At the GAM level, the (110) surface of Ni8Sb [I4/mmm] (10.6 Å film) shows a theoretical VBM–CBM gap of 0.0 eV.
According to HSE06 hybrid DFT, YHOS [P21/m] has a theoretical VBM–CBM gap of 3.7 eV.
At the HSE06 hybrid DFT level, MnFe4Ge3 [Im-3m, cubic] shows a theoretical VBM–CBM gap of 0.0 eV.
As measured, bulk Cs2TeCl6 (Fm-3m) has an optical gap of 2.51 eV (powder, optical absorption edge). According to optB88-vdW, vacancy-ordered double perovskite cesium hexachlorotellurate(111) surface [Fm-3m, cubic] (slab thickness = 12.0 Å) has a theoretical VBM–CBM gap of 2.7 eV.
According to HISS, BaPd2Au(11-20) surface [R-3m, rhombohedral] (slab thickness = 4.6 Å) has a theoretical VBM–CBM gap of 0.0 eV.
At the r²SCAN-L level, ZrTaO4(001) surface [P2_1/c, monoclinic] (slab thickness = 10.5 Å) shows a theoretical VBM–CBM gap of 0.4 eV.
At the HSE06 hybrid DFT level, YbAuSb(10-10) surface [P6_3mc, hexagonal] (slab thickness = 8.1 Å) (remark: doubtful) shows a theoretical VBM–CBM gap of 0.4 eV.
According to GW (G₀W₀@HSE06), Cs2Rb2TeSe [Imma, orthorhombic] has a theoretical VBM–CBM gap of 3.3 eV.
At the HSE06 hybrid DFT level, NiSeS(001) surface [P2_13, cubic] (slab thickness = 11.3 Å) shows a theoretical VBM–CBM gap of 0.0 eV.
At the MS1 level, In2Ga2AlN5(100) surface [C2, monoclinic] (slab thickness = 7.4 Å) shows a theoretical VBM–CBM gap of 0.6 eV.
According to HISS, YScAs(101) surface [P4/nmm, tetragonal] (slab thickness = 3.6 Å) has a theoretical VBM–CBM gap of 0.0 eV.
According to HSE06 hybrid DFT, MgZn2Al2(100) surface [I4/mmm, tetragonal] (slab thickness = 7.7 Å) has a theoretical VBM–CBM gap of 0.0 eV.